At the DFT-HSE06 level, triclinic Ag2 S1 Se3 Si1 Sr1 [P1, no. 1] shows a volume of 24.6 Å³/atom.
According to PET-OMAD-S (machine-learned potential), Mg5STe4 [I-4m2] has a volume of 30.8 Å³/atom.
According to SCAN+rVV10, triclinic Sb2 Se5 Sn1 [P1, no. 1] ((001) biaxial strain, ε = -0.8%) has a volume of 32.9 Å³/atom.
At the r2SCAN-L level, Nb4InC2Se [P-6m2] shows a volume of 15.4 Å³/atom.
At the DFT-r2SCAN level, In2Al3N5 [R3m] (-1% biaxial strain in the (0001) plane) shows a volume of 12.2 Å³/atom.
According to vdW-DF-C09, rhombohedral cadmium tin sulfide (CdSnS₂) [R-3m, no. 166] has a volume of 22.1 Å³/atom.
At the DFT-HSE06 level, PdNi2Sn [P4/mmm] shows a volume of 13.7 Å³/atom.
At the DFT-r2SCAN level, Cd8Se5Te3 [P3m1] shows a volume of 31.2 Å³/atom.
In the lab, unstrained HgO (Imm2) shows a volume of 16.13 Å³/atom (diffraction). According to MACE-MPA-0+D3(BJ) (machine-learned potential), cinnabar-type HgO (+2.4% axial strain in the [0001] direction) has a volume of 17.0 Å³/atom.
In the lab, unstrained Ti (P63/mmc) shows a volume of 17.66 Å³/atom (diffraction). According to optB86b-vdW, hcp Ti ((10-10) biaxial strain, ε = +1.5%) has a volume of 17.2 Å³/atom.
At the DFT-PBEsol level, cubic rubidium lithium molybdenum fluoride (Rb₂LiMoF₆) [Fm-3m, no. 225] shows a volume of 14.3 Å³/atom.
At the SevenNet-l3i5 (machine-learned potential) level, HfNbZnC [P-3m1] shows a volume of 15.6 Å³/atom.
At the DFT-r2SCAN level, orthorhombic C1 Ge1 Si2 [Pmn2₁, no. 31] (+1.2% axial strain in the [010] direction) shows a volume of 14.9 Å³/atom.
In experiments on Cu2O (Pn-3m), the volume is 12.96 Å³/atom (diffraction). According to vdW-DF3-opt2, cuprite Cu₂O has a volume of 12.9 Å³/atom.
At the PBEsol+D3 level, BSiPN4 [R3] (+3% biaxial strain in the (10-10) plane) shows a volume of 12.5 Å³/atom.
According to MACE-MPA-0 (machine-learned potential), ZrNiCu [I4mm] has a volume of 15.3 Å³/atom.
According to PET-OMAD-S (machine-learned potential), rhombohedral Cl6 Ge1 K2 Zn1 [R3, no. 146] ((10-10) biaxial strain, ε = +3%) has a volume of 31.6 Å³/atom.
According to DFT-PBEsol, trigonal Cd3 Mg1 Se1 Te3 [P3m1, no. 156] (+1.5% axial strain in the [11-20] direction) has a volume of 32.6 Å³/atom.
According to DFT-PBEsol, tetragonal titanium tin oxide (TiSnO₄) [I-4m2, no. 119] has a volume of 12.7 Å³/atom.
At the DFT-r2SCAN level, YNiMnZn [R3m] shows a volume of 18.0 Å³/atom.
According to HISS, Z-phase TaCrN ((100) biaxial strain, ε = -0.5%) has a volume of 10.7 Å³/atom.
When unstrained InS (Pnnm) is measured, the volume is 23.29 Å³/atom (diffraction). At the DFT-r2SCAN level, orthorhombic indium sulfide (InS) [Pnnm, no. 58] ((001) biaxial strain, ε = +1.6%) shows a volume of 25.6 Å³/atom.
At the HSE06+D3(BJ) level, 1T-HfS₂ shows a volume of 20.9 Å³/atom.
At the DFT-PBEsol level, Ta2Se3 [P21/m] (+2.4% biaxial strain in the (100) plane) shows a volume of 20.0 Å³/atom.
According to DFT-HSE06, InGa3P3As [R3m] has a volume of 22.3 Å³/atom.
According to DFT-r2SCAN, rhombohedral La-Y-Bi compound LaYBi₂ [R-3m, no. 166] ((10-10) biaxial strain, ε = -0.5%) has a volume of 34.0 Å³/atom.
According to DFT (LDA), tetragonal titanium manganese antimonide (TiMnSb) [P4/nmm, no. 129] has a volume of 16.3 Å³/atom.
At the DFT-r2SCAN level, tetragonal barium ruthenium zinc nitride (Ba₂RuZnN) [P4/mmm, no. 123] shows a volume of 25.2 Å³/atom.
According to AM05, tetragonal magnesium gold gallium selenide (Mg₂AuGaSe₄) [I-42m, no. 121] (P = 8 GPa) has a volume of 22.9 Å³/atom.
According to rVV10, rocksalt InSe [Fm-3m, no. 225] has a volume of 26.8 Å³/atom.
Measurements on AuSn4 (Aea2) find a volume of 24.84 Å³/atom (diffraction). According to r2SCAN+SOC, eta-AuSn₄ [Ccce, no. 68] has a volume of 25.4 Å³/atom.
At the DFT-HSE06 level, monoclinic Ca2 H1 N2 [C2/c, no. 15] shows a volume of 14.8 Å³/atom.